Compound  Symmetry  Case  Method  Remark  Result  observed
BaSrHf2O6  P4/mmm  -  PBEsol  -  volume 14.0 A^3/atom  -
Ru7Pt  P4/mmm  -  r²SCAN  -  reflectance (589 nm) 75.17 %; optical extinction coefficient at a wavelength of 589 nm 6.049; refractive index at 193 nm 0.754; optical extinction coefficient at a wavelength of 193 nm 2.349  -
Ge2Sn3ZnO6  P4mm  at 1 GPa  HSE06  -  calculated lowest direct bandgap 1.654 eV; direction-averaged hole mass m_h (harmonic mean) 1.506 m_0  -
BaHfO₈Sb₂  P-3m1  -  MACE-MPA-0+D3(BJ) (machine-learned potential)  -  formation energy -2.23 eV per atom  -
Ge₉Sn  I-4  (001) in-plane biaxial strain of +0.8%  PBEsol  -  volume 24.2 A^3/atom  -
Mn₂SiV  P4/mmm  -  r²SCAN  doubtful  N(E) within ~0.2 eV of E_F 0.566 states/eV per atom; Fermi velocity averaged over the Fermi surface 3.568 10⁵ m/s; spin polarization near E_F -11.38 %; largest single-site spin moment (m_max) 2.498 μB  -
CInNb₃  Cmcm  -  LDA  -  N(E) within ~0.2 eV of E_F 0.544 states/eV per atom  -
In₂O₃  C2/m  at the lattice parameters of Sc₂O₃  PBEsol  -  direction-averaged hole mass m_h (harmonic mean) 1.123 m_0  -
Al₃Co₂W₃  P-62m  -  PBEsol  -  volume 14.1 A^3/atom  -
BaCF₂MnO₃  P6₃/m  non-spin-polarized  PBEsol  -  volume 12.0 A^3/atom  BaCF2MnO3 (P63/m): volume 12.95 Å³/atom (diffraction)
C₃₄H₄₂N₆NiS₄  P-1  -  DD-r2SCANH  -  calculated bandgap energy 2.32 eV  -
Al₃Co₄Si  P4/mmm  -  PBEsol+SOC  -  magnetic moment 0.14 μB per atom  -